Crystal, Space group, System, Functional, Result, observed
monoclinic HfLuSbO6, "P2/c, no. 13", -, an optimally tuned hybrid (PBE-based), short-range HFX fraction αSR (tuned) 27.3 %; quadratic spread of the Wannier function used to tune the functional 0.98 Å², -
rhombohedral Cs2MgC2O6, "R-3m, no. 166", -, DFT-HSE06, calculated Eg (direct) 6.03 eV, -
triclinic V2MnO5, "P-1, no. 2", -, r2SCAN+U, calculated Eg (direct) 0.22 eV, -
NaLiV2O4, Amm2, -, r2SCAN+U, maximum local magnetic moment 1.49 μB; saturation magnetic polarisation Js 0.00 T; ferromagnetic stabilization energy relative to the lowest competing magnetic order -51.6 meV per magnetic atom, -
orthorhombic K3SbS4, -, -, DFT-PBE, ΔHf -0.90 eV per atom, -
orthorhombic SnScS2Cl, "Pnma, no. 62", without spin polarization, DFT-PBE, ΔHf -1.39 eV per atom, -
montebrasite (LiAlPO5H), -, -, DD-r2SCANH, offset of the lowest direct gap above the band gap computed with DD-r²SCANH 0.03 eV, -
monoclinic MoLi2O3, "C2/m, no. 12", -, r2SCAN+U, calculated Eg (direct) 1.45 eV, -
orthorhombic Al3PSe3, "Amm2, no. 38", -, DFT-r2SCAN, magnetic moment per atom 0.00 μB per atom, -
cubic Mn3Be3S2O12, "Ia-3d, no. 230", -, r2SCAN+U, D_calc 4.34 g/cm3; energy relative to the most stable decomposition products 357 meV atom⁻¹, -
orthorhombic NiKO2, "Pmmn, no. 59", -, r2SCAN+rVV10, mean atomic volume 13.7 Å^3/atom, -
cubic Au2Sr, "Fd-3m, no. 227", -, DFT-r2SCAN, mean atomic volume 23.0 Å^3/atom, Au2Sr (Imma): volume = 24.15 Å³/atom (diffraction)
triclinic K3SbS2F4, "P-1, no. 2", -, DFT-r2SCAN, mean atomic volume 21.6 Å^3/atom, -
tetragonal AuRbI2, "I-42d, no. 122", -, DFT-PBE, calculated electronic band gap 2.97 eV, -
K2PtAs2, Cmcm, -, DFT-r2SCAN, D_calc 5.14 g/cm3; energy relative to the most stable decomposition products 178 meV atom⁻¹; energy of cohesion 3.07 eV per atom; DOS(EF) 0.738 per eV per atom, -
C40 Sn2Hf, -, -, DFT-r2SCAN, bulk modulus 102 GPa, -